PW91 run on Al2PAs (P-4m2, #115), P-4m2 order with 22% unlike pairs finished: cell volume per atom = 22 Å³/atom
SevenNet-0 (machine-learned potential) run on CuMg4As3 (P-6m2), at 6 GPa (remark: doubtful: it relaxed to a cell whose proportions differ from the given one's by over 8%) finished: cell volume per atom = 19 Å³/atom
DFT-PBEsol run on Pt5CoSi2Ge (Pm, #6), +1% biaxial strain in the (001) plane finished: cell volume per atom = 14 Å³/atom
PBE+U run on Ba2SmFe3O7 (Fmm2, #42) finished: cell volume per atom = 15 Å³/atom
rev-vdW-DF2 run on AgInTe2 (silver indium telluride) (P-4m2, #115) finished: cell volume per atom = 35 Å³/atom [experiment: AgInTe2 (I-42d): volume 33.02 Å³/atom (diffraction)]
DFT (LDA) run on NiAs-type vanadium monosulfide finished: cell volume per atom = 13 Å³/atom [experiment: volume 14.21 Å³/atom (diffraction)]
DFT-PBE run on In5AlP6 (Pm, #6) finished: cell volume per atom = 25 Å³/atom
DFT-PBEsol run on Na4RuIrO6 (C2, #5), at 2 GPa finished: cell volume per atom = 11 Å³/atom
PET-OMat-S (machine-learned potential) run on AgSb (Cmcm) finished: cell volume per atom = 23 Å³/atom
DFT-PBEsol run on bcc nickel finished: cell volume per atom = 10 Å³/atom [experiment: Ni (Fm-3m): volume 10.94 Å³/atom (293 K, diffraction)]
DFT-PBEsol run on FeCoMnNi (Pmmm, #47) finished: cell volume per atom = 10 Å³/atom
rev-vdW-DF2 run on AsI3 (arsenic(III) iodide) (P6_3, #173) finished: cell volume per atom = 39 Å³/atom [experiment: AsI3 (R-3): volume 40.19 Å³/atom (diffraction)]
PET-MAD-S 1.6 (machine-learned potential) run on MgY2GeS6 (P-6m2), at 4 GPa finished: cell volume per atom = 22 Å³/atom
DFT-PBE run on La2Au2SnAs (P-6m2, #187), -2% biaxial strain in the (0001) plane finished: cell volume per atom = 25 Å³/atom
DFT-PBE run on ScLuO3 (C2/m) finished: cell volume per atom = 12 Å³/atom
DFT-PBEsol run on Cu5CdO6 (Cm, #8) finished: cell volume per atom = 12 Å³/atom